Computed values

When GeBi$_6$Te$_{10}$ in R$\bar{3}$m, No. 166 (-3.6% (0001) biaxial strain, out-of-plane dimension fixed) is calculated with rev-vdW-DF2, the strain energy is 27.13 meV atom⁻¹ and the ⟨σ$_∥$⟩ (tension positive) is -3.789 GPa.

When Pt$_4$UB in P6/mmm, No. 191 ((11$\bar{2}$0)-plane biaxial strain: +0.5%) is calculated with LDA, the volume per atom is 16 A^3/atom.

We ran TM on InCdAgSe$_3$ in Cc, No. 9 (remark: doubtful: it includes the strain energy of another functional's geometry) and found that its total energy with respect to the Cm configuration with 71% unlike-atom pairs is -0.583 meV atom⁻¹.

When Cd$_3$BeMg$_2$Te$_6$ in P3m1, No. 156 is calculated with LDA, the direction-averaged hole mass m$_h$ (harmonic mean) is 0.253 m0.

We ran PBEsol on Cu$_2$Pd$_3$ in R$\bar{3}$m, No. 166 and found that its C33 is 312.9 GPa, its C44 is 58.16 GPa, its Poisson's ratio (Hill) is 0.342, its speed of sound (longitudinal, polycrystalline) is 5.033 km/s, its polycrystalline transverse sound velocity is 2.469 km/s and its θ$_D$ from the mean sound velocity is 347.5 K.

When Zr$_2$LaNaO$_6$ in R3, No. 146 is calculated with SevenNet-0+D3(BJ) (machine-learned potential), the G$_{VRH}$ is 60.29 GPa, the polycrystalline Young's modulus (Hill) is 156.8 GPa, the C11 is 242.7 GPa, the C12 is 110.8 GPa, the C13 is 84.62 GPa and the C33 is 165.6 GPa.

We ran HSE12s on TaMo3Pt2Co2 in Fmm2 (remark: doubtful: the k-mesh, or the interpolation on it, may be too coarse) and found that its electronic DOS in a window of about ±0.2 eV centered on the Fermi energy is 0.376 states/eV per atom.

We ran r²SCAN on Zr3B2 in P4/mbm and found that its volume per atom is 15 A^3/atom.

We ran r²SCAN on Hg$_4$CdMgS$_6$ in Cm, No. 8 (+0.8% [100] uniaxial strain) and found that its direction-averaged hole mass m$_h$ (harmonic mean) is 0.301 m0, its strain energy is 0.216 meV atom⁻¹ and its uniaxial normal stress (compression negative) is 0.376 GPa.

When CuPt$_7$ in Fm$\bar{3}$m, No. 225 (+3% (001) biaxial strain, out-of-plane dimension fixed) is calculated with GFN1-xTB (tight binding), the strain energy is 34.53 meV atom⁻¹ and the ⟨σ$_∥$⟩ (tension positive) is 9.249 GPa.

When La$_2$MgSiO$_6$ in R$\bar{3}$, No. 148 is calculated with evGW0@PBEsol, the calculated direct band gap is 6.629 eV.

When C10H10Br6IN2P in C2/m is calculated with r2SCAN+D3(BJ), the ρ is 2.753 g/cm3, the ⟨d$_{NN}$⟩ is 1.438 Å, the a is 13.80 Å, the lattice parameter b is 7.055 Å, the lattice parameter c is 9.928 Å and the β (conventional cell) is 96.67 degrees.

We ran AM05 on K2AgCuTe2 in P-6m2 and found that its θ$_D$ from the mean sound velocity is 212.7 K.

Experimentally, unstrained ZnS (6H, P63mc) has a band gap of 3.84 eV. We ran HSE06 on 6H-ZnS (+3% [11$\bar{2}$0] uniaxial strain) and found that its calculated energy band gap is 3.2 eV.

When CdLi$_2$SiSe$_3$Te in Cm, No. 8 (pressure: 0.5 GPa) is calculated with PBEsol, the θ$_D$ from the mean sound velocity is 201.5 K.

When GaNiMo$_4$C$_2$ in P$\bar{6}$m2, No. 187 is calculated with rSCAN, the calculated energy band gap is 0.0 eV.

Experimentally, Au2U (P-3m1) has a volume of 20.30 Å³/atom (diffraction). We ran HSE06 on Au$_2$U in Cmcm, No. 63 (remark: doubtful) and found that its volume per atom is 23 A^3/atom.

When Al$_6$MnLa in P4/mmm, No. 123 (FM spin arrangement) is calculated with r2SCAN+rVV10, the electronic DOS in a window of about ±0.4 eV centered on the Fermi energy is 0.360 states/eV per atom, the spin polarization around the Fermi energy is -35.03 % and the highest spin magnetic moment among all atomic sites is 3.059 μB.

When Mg$_6$SeS$_2$Te$_3$ in P31m, No. 157 ((0001)-plane biaxial strain: +0.5%) is calculated with PBEsol, the volume per atom is 28 A^3/atom.

When Zn$_2$Ir$_4$TiHf in I$\bar{4}$m2, No. 119 ((001)-plane biaxial strain: -1.6%) is calculated with r²SCAN, the volume per atom is 15 A^3/atom.

When ZnCoCa$_2$O$_2$S$_2$ in P3m1, No. 156 is calculated with WC, the volume per atom is 16 A^3/atom.

We ran r2SCAN+rVV10 on Zn$_{13}$Fe in C2/m, No. 12 and found that its calculated energy band gap is 0.0 eV.

We ran r²SCAN on LaO2 in Fm-3m and found that its ρ is 5.999 g/cm3, its ⟨d$_{NN}$⟩ is 2.486 Å, its a is 5.741 Å and its ⟨d$_{NN}$⟩ (O site, 4-fold coordination) is 2.486 Å.

Experiment gives ZrBaO3 (Pm-3m) a shear modulus of 103 GPa and a Young's modulus of 240.5 GPa (polycrystal, 96% dense, 298 K). Experiment gives ZrBaO3 (cubic perovskite, Pm-3m) a smallest direct gap of 4.86 eV (UV-visible transmittance). We ran HSE06 on ZrBaO$_3$ in R$\bar{3}$, No. 148 and found that its calculated direct band gap is 6.083 eV, its G$_{VRH}$ is 43.05 GPa, its polycrystalline Young's modulus (Hill) is 113.9 GPa, its C11 is 210.3 GPa, its C12 is 109.0 GPa and its C13 is 60.17 GPa.